DFT results

| Compound | Symmetry | Case | Method | Remark | Result | experimental value |
|---|---|---|---|---|---|---|
| Ag₂AlCu₂ | R3m | +3.6% uniaxial strain along [0001], other dimensions held | BLYP | doubtful: the k-mesh, or the interpolation on it, may be too coarse | DOS within ~0.2 eV of E_F 0.298 states/eV per atom | - |
| β-brass (CuZn) | - | -3.6% biaxial strain in the (110) plane, other dimensions held | PBEsol | - | DOS within ~0.2 eV of E_F 0.233 states/eV per atom; average v_F 13.19 10⁵ m/s; E_strained − E_unstrained 36.56 meV/atom; average in-plane stress (σ_xx + σ_yy)/2 (tensile > 0) -14.59 GPa | - |
| AuInPd₂ | Fm3̄m | at 10 GPa | PBE | - | DOS within ~0.2 eV of E_F 0.350 states/eV per atom; average v_F 9.616 10⁵ m/s | - |
| PdNi3Si4 | Pm | +2% uniaxial strain along [001], other dimensions held | PBEsol | doubtful: the k-mesh, or the interpolation on it, may be too coarse | DOS within ~0.2 eV of E_F 0.308 states/eV per atom | - |
| Al3N2As | P3m1 | - | PBE | - | DOS within ~0.2 eV of E_F 0.203 states/eV per atom | - |
| FeLa₂O₆Ti | P4/mmm | - | PBE | - | DOS within ~0.2 eV of E_F 0.331 states/eV per atom; spin polarisation of the electronic states near the Fermi level -38.70 %; maximum local spin moment 2.779 μ_B | - |
| CoFe₂Mn | P6̄m2 | - | PBE | doubtful | DOS within ~0.2 eV of E_F 1.155 states/eV per atom; average v_F 2.923 10⁵ m/s; spin polarisation of the electronic states near the Fermi level -13.40 %; maximum local spin moment 1.331 μ_B; polarization-averaged intraband plasma energy 5.549 eV; in-plane Drude plasma frequency 5.728 eV | - |
| copper monoxide | P4₂/mnm | - | r2SCAN+D3(BJ)-ATM | - | DOS within ~0.2 eV of E_F 0.979 states/eV per atom | - |
| As₃CoHf₃Ru₂ | Amm2 | +1.5% biaxial strain in the (001) plane | PBE | - | DOS within ~0.2 eV of E_F 0.471 states/eV per atom; E_strained − E_unstrained 6.454 meV/atom; average in-plane stress (σ_xx + σ_yy)/2 (tensile > 0) 4.585 GPa | - |
| Al₄AsP₃ | R3̄m | - | r2SCAN | - | DOS within ~0.2 eV of E_F 0.238 states/eV per atom | - |
| cubic tantalum(IV) carbide | - | at 3 GPa | LDA (VWN) | - | DOS within ~0.2 eV of E_F 0.313 states/eV per atom; average v_F 9.569 10⁵ m/s | - |
| GeNiPdSi | Pmn2₁ | -1% biaxial strain in the (100) plane | revPBE | - | DOS within ~0.2 eV of E_F 0.333 states/eV per atom; E_strained − E_unstrained 0.956 meV/atom; average in-plane stress (σ_xx + σ_yy)/2 (tensile > 0) -0.838 GPa | - |
| CGe₄Si₄Zr | Imm2 | - | r2SCAN | - | DOS within ~0.2 eV of E_F 0.198 states/eV per atom | - |
| C₄Hf₂MoTi | C2/m | -0.5% uniaxial strain along [010] | r2SCAN | - | DOS within ~0.2 eV of E_F 0.334 states/eV per atom; E_strained − E_unstrained 0.446 meV/atom; tension-positive uniaxial stress -2.443 GPa | - |
| K2LiFeH6 | P4/mmm | - | PBE | - | DOS within ~0.2 eV of E_F 0.527 states/eV per atom; spin polarisation of the electronic states near the Fermi level -80.72 %; maximum local spin moment 2.388 μ_B | - |
| FeMnNb₂ | P4/mmm | - | vdW-DF-C09 | - | DOS within ~0.2 eV of E_F 0.794 states/eV per atom; average v_F 3.318 10⁵ m/s; spin polarisation of the electronic states near the Fermi level 47.36 %; maximum local spin moment 0.988 μ_B | - |
| B1 yttrium monoantimonide | - | at 4 GPa | PBEsol | - | DOS within ~0.2 eV of E_F 0.149 states/eV per atom; melting point 2249 K; average v_F 7.936 10⁵ m/s | YSb (Fm-3m) at ambient pressure: melting point 2583 K (congruent melting) |
| C₃GeSi₃Sn | Pm | -2.4% biaxial strain in the (010) plane, other dimensions held | PBE+D3(BJ) | - | DOS within ~0.2 eV of E_F 0.071 states/eV per atom | - |
| O₆Sr₂VZr | P4/mmm | - | PBEsol | - | DOS within ~0.2 eV of E_F 0.287 states/eV per atom; spin polarisation of the electronic states near the Fermi level 82.19 %; maximum local spin moment 0.817 μ_B | - |
| Fe₂Ni₃Pt₃ | P4mm | +2% biaxial strain in the (001) plane | PBEsol | - | DOS within ~0.2 eV of E_F 0.962 states/eV per atom; spin polarisation of the electronic states near the Fermi level -52.63 %; maximum local spin moment 3.051 μ_B; E_strained − E_unstrained 7.928 meV/atom; average in-plane stress (σ_xx + σ_yy)/2 (tensile > 0) 4.928 GPa | - |
| antiperovskite CCo₃Sn | Pm3̄m | - | WC | - | DOS within ~0.2 eV of E_F 0.805 states/eV per atom; spin polarisation of the electronic states near the Fermi level -12.59 %; maximum local spin moment 0.518 μ_B | - |
| CsCl-type LiHg | Pm-3m | on the lattice of LiIn | RPBE | - | DOS within ~0.2 eV of E_F 0.314 states/eV per atom; average v_F 11.48 10⁵ m/s | - |
| N₅Sc₄Y | I4/mmm | - | PBEsol | - | DOS within ~0.2 eV of E_F 0.029 states/eV per atom | - |
| BrCNaSr₂ | P4mm | - | PBE | - | DOS within ~0.2 eV of E_F 0.317 states/eV per atom | - |
| Sb₂V₃ | R3̄m | - | LDA | - | DOS within ~0.2 eV of E_F 0.870 states/eV per atom | - |
| AlFePtRh | Pmmm | - | LDA | - | DOS within ~0.2 eV of E_F 1.030 states/eV per atom; average v_F 2.504 10⁵ m/s; spin polarisation of the electronic states near the Fermi level -66.30 %; maximum local spin moment 2.895 μ_B | - |
| AgAlCu₂ | R3m | - | rSCAN | - | DOS within ~0.2 eV of E_F 0.260 states/eV per atom | - |
| Ag₂NiSn | Pmm2 | +4.5% biaxial strain in the (001) plane | PBEsol | - | DOS within ~0.2 eV of E_F 0.486 states/eV per atom; E_strained − E_unstrained 21.89 meV/atom; average in-plane stress (σ_xx + σ_yy)/2 (tensile > 0) 4.777 GPa | - |
| Ni2CuAl2 | P3m1 | - | r2SCAN | - | DOS within ~0.2 eV of E_F 0.544 states/eV per atom | - |
| FeHgO₄Pd₂ | C2/m | - | LDA | - | DOS within ~0.2 eV of E_F 0.635 states/eV per atom; spin polarisation of the electronic states near the Fermi level -45.57 %; maximum local spin moment 1.381 μ_B | - |
| AuCSr₂ | Cmcm | - | PBEsol | - | DOS within ~0.2 eV of E_F 0.695 states/eV per atom | - |
| Nb₃Si₄Zr | Pmm2 | - | LDA | - | DOS within ~0.2 eV of E_F 0.495 states/eV per atom | - |